First-principles data

Experiment gives ZnTe (F-43m) a bulk modulus of 51 GPa.
Q: What does bond-order (force field) give for wurtzite ZnTe (P63mc)?
A: The compression modulus is 59 GPa.

When CuBa2O2Br (R-3m) is measured, the volume is 25.94 Å³/atom (diffraction).
Task: estimate the PET-OMAD-S (machine-learned potential) result for CuBa2O2Br (R-3m).
Answer: V/N 25.5 Å3/atom

Task: estimate the DFT-PBEsol result for ordered In0.5Al0.5As0.5Sb0.5 (P3m1).
Answer: compression modulus 54 GPa

Q: What does DFT-PBE give for AlIn2SbAs2 (I-4m2)?
A: The E_f is -0.24 eV per atom.

Q: What does DFT-PBEsol give for anti-La2O3-type Mg3Sb2 (remark: without LO-TO splitting)?
A: The highest Γ-point phonon frequency is 246 1/cm.

Task: estimate the DFT-PBEsol result for Ru3Rh (Pm-3m) (remark: doubtful).
Answer: ΔE_mix vs. Fm-3m Rh and Fm-3m Ru -10.65 meV/atom

Task: estimate the PET-OMAD-S (machine-learned potential) result for LiBeAs (P4/nmm) (remark: without LO-TO splitting).
Answer: highest Γ-point phonon frequency 558 1/cm

When unstrained InN (P63mc) is measured, the volume is 15.39 Å³/atom (diffraction).
Q: What does DFT-PBEsol give for wurtzite InN (P63mc) (-3% biaxial strain in the (0001) plane)?
A: The V/N is 14.8 Å3/atom.

Experiment gives Be2MgN2 (P-3m1) at ambient pressure a = 2.955, c = 5.088 Å (diffraction).
Q: What does DFT-PBEsol give for Be2MgN2 (P-3m1) (at 1.5 GPa)?
A: The a-axis length is 2.932 angstrom, the c lattice constant is 5.052 angstrom, the mass density is 3.105 g/cm^3, the avg. NN distance rNN is 1.847 angstrom, the shortest Mg–neighbor distance in the first coordination shell is 2.196 angstrom and the longest Mg bond length in the first coordination shell is 2.196 angstrom.

When LuLiO2 (I41/amd) is measured, a = 4.37, c = 9.9 Å (tetragonal, powder).
Q: What does DFT-PBEsol give for LuLiO2 (I41/amd)?
A: The mass density is 7.566 g/cm^3, the avg. NN distance rNN is 2.189 angstrom, the a-axis length is 4.353 angstrom, the c lattice constant is 9.911 angstrom and the average distance from the Lu site to its 6 nearest neighbors is 2.206 angstrom.

Experimentally, BN (F-43m) has a volume of 5.91 Å³/atom (diffraction).
Task: estimate the DFT (LDA) result for BN (P-6m2).
Answer: V/N 8.6 Å3/atom

As measured, AuCd (Pmma) has a volume of 18.27 Å³/atom (diffraction).
Q: What does DFT-r2SCAN give for B19 AuCd (Pmma)?
A: The V/N is 18.9 Å3/atom.